First-principles data

SrB$_{2}$S$_{3}$O$_{13}$ (No. 62) / HSE06 / computed VBM–CBM gap 8.58 eV
K$_{3}$Ag$_{3}$Bi$_{2}$ (No. 166) / HSE06 / computed VBM–CBM gap 1.48 eV
HfRuRhGa (No. 216) / HSE06 / computed VBM–CBM gap 0.00 eV
SrCaSe$_{2}$ (No. 123) / HSE06 / computed VBM–CBM gap 3.02 eV
Sc$_{3}$TeSe (No. 11) / HSE06 / computed VBM–CBM gap 0.00 eV
Ba3In2O6 (I4/mmm) / HSE06 / computed VBM–CBM gap 2.10 eV [lab value: band gap 2.8 eV (tetragonal, powder)]
NaHg(SO$_{4}$)F (No. 15) / HSE06 / computed VBM–CBM gap 3.71 eV
RaEuAgS$_{3}$ (No. 12) / HSE06 / computed VBM–CBM gap 0.18 eV